Calculated properties

Q: What does HSE06+D3(BJ) give for γ-indium monoselenide (-3% biaxial strain in the (0001) plane)?
A: The volume is 27.0 A^3/atom.

Task: estimate the PBEsol result for B$_2$NP (I$\bar{4}$2d, tetragonal) (at 3 GPa).
Answer: computed direct band gap 2.198 eV

Q: What does LDA give for In$_4$NAs$_3$ (P3m1, trigonal) (at 6 GPa)?
A: The volume is 22.5 A^3/atom.

Task: estimate the sX-LDA result for ordered PbSbO$_2$Br$_{0.5}$Cl$_{0.5}$ (Amm2, orthorhombic) (+1.6% uniaxial strain along [001], other dimensions held).
Answer: computed electronic band gap 2.58 eV

Task: estimate the MS2 result for C15 ZrCo$_2$ (+1.6% uniaxial strain along [001]).
Answer: density of states within about 0.2 eV of the Fermi energy 1.257 states/eV per atom, ΔE vs. the undeformed cell 2.264 meV/atom and uniaxial stress (tension positive) 3.451 GPa

Task: estimate the MACE-MPA-0 (machine-learned potential) result for Pd$_4$Cu (I4/mmm, tetragonal).
Answer: volume 14.9 A^3/atom

Q: What does PBEsol give for ordered WNbSi$_{3.5}$Ge$_{0.5}$ (I4mm, tetragonal)?
A: The density of states within about 0.4 eV of the Fermi energy is 0.248 states/eV per atom, the isotropic shear modulus μ (Hill approximation) is 169.4 GPa, the VRH Young's modulus is 397.5 GPa, the elastic constant C$_{11}$ is 442.2 GPa, the elastic constant C$_{12}$ is 38.81 GPa and the elastic constant C$_{13}$ is 101.4 GPa.

Task: estimate the PBEsol result for TiAuAl (Immm).
Answer: lowest optical-branch frequency at the BZ center (negative for an imaginary mode) 78.07 cm^-1, EPC constant λ 0.518 and electron mean free path at room temperature 3.241 nm

Q: What does PBEsol give for Ca$_6$S$_5$Se (C2/m, monoclinic)?
A: The lowest optical-branch frequency at the BZ center (negative for an imaginary mode) is 126.2 cm^-1.

Task: estimate the HSE06 result for ZrHf$_2$SSe$_5$ (P3m1, trigonal) (at 1.5 GPa).
Answer: computed electronic band gap 0.98 eV

Task: estimate the PET-OMat-S+D3(BJ) (machine-learned potential) result for ordered AlSe$_{0.5}$S$_{0.5}$ (Cm, monoclinic) (remark: without LO-TO splitting).
Answer: highest-frequency Γ mode without LO–TO splitting 473 cm^-1

Task: estimate the PBEsol result for Zn3PI3 (Pm) (-3.6% uniaxial strain along [100], other dimensions held) (remark: without LO-TO splitting).
Answer: highest-frequency Γ mode without LO–TO splitting 392 cm^-1

Task: estimate the HSE06 result for La$_4$Pt$_2$Zn$_3$Ag$_3$ (Fmm2, orthorhombic).
Answer: density of states within about 0.4 eV of the Fermi energy 0.574 states/eV per atom

Task: estimate the r2SCAN result for AgCuBi2Se4 (I-4) (at 4 GPa).
Answer: lowest optical-branch frequency at the BZ center (negative for an imaginary mode) -46.89 cm^-1

Measurements on Ti3Ir (Pm-3n) find a band gap of 0 eV (a metal, no gap).
Q: What does LAK give for Ti$_3$Ir (Fm$\bar{3}$m, cubic)?
A: The computed electronic band gap is 0.00 eV.

Task: estimate the HSE06 result for Ag$_2$HgGeS$_4$ (I$\bar{4}$, tetragonal) (remark: doubtful).
Answer: m$_h$* (harmonic average over directions) 0.393 m0

Task: estimate the HSE06 result for ordered TiSi$_{0.5}$Ge$_{0.5}$O$_4$ (I$\bar{4}$m2, tetragonal) (remark: without LO-TO splitting).
Answer: highest-frequency Γ mode without LO–TO splitting 988 cm^-1

Q: What does r2SCAN give for LuO$_2$ (C2/m, monoclinic)?
A: The bulk modulus K is 174 GPa.

Q: What does r2SCAN give for RuCoAl (Cmcm, orthorhombic) (+1.6% biaxial strain in the (001) plane, other dimensions held)?
A: The mean nearest-neighbour distance is 2.486 angstrom, the shortest Co nearest-neighbour distance is 2.487 angstrom and the longest Co–X distance (X = first-shell neighbor) is 3.013 angstrom.

Task: estimate the rev-vdW-DF2 result for ordered Hg$_{0.75}$Zn$_{0.25}$Se$_{0.25}$Te$_{0.75}$ (Pmm2, orthorhombic) (+2.4% biaxial strain in the (001) plane, other dimensions held).
Answer: ΔE vs. the undeformed cell 9.709 meV/atom and mean in-plane stress σ$_∥$ (positive = tensile) 1.793 GPa

Q: What does HSE06+D3(BJ) give for AsF$_3$ (arsenic trifluoride) (Pna2$_1$, orthorhombic) (at 3 GPa)?
A: The computed direct band gap is 6.678 eV.

Task: estimate the rMS-RPBEl result for ZrAgGa (F$\bar{4}$3m, cubic).
Answer: ΔE$_f$ -0.21 eV/atom

Q: What does MACE-MPA-0+D3(BJ) (machine-learned potential) give for Mg2BrI3 (Pm) (+3% uniaxial strain along [010])?
A: The ΔE vs. the undeformed cell is 3.881 meV/atom and the uniaxial stress (tension positive) is 1.234 GPa.

Experiment gives CBrN (Pmmn) at ambient pressure a highest zone-centre phonon of 2190 cm⁻¹ (polycrystal, 78 K, Raman).
Q: What does rVV10 give for CBrN (Pmmn) (at 4 GPa) (remark: without LO-TO splitting)?
A: The highest-frequency Γ mode without LO–TO splitting is 2175 cm^-1.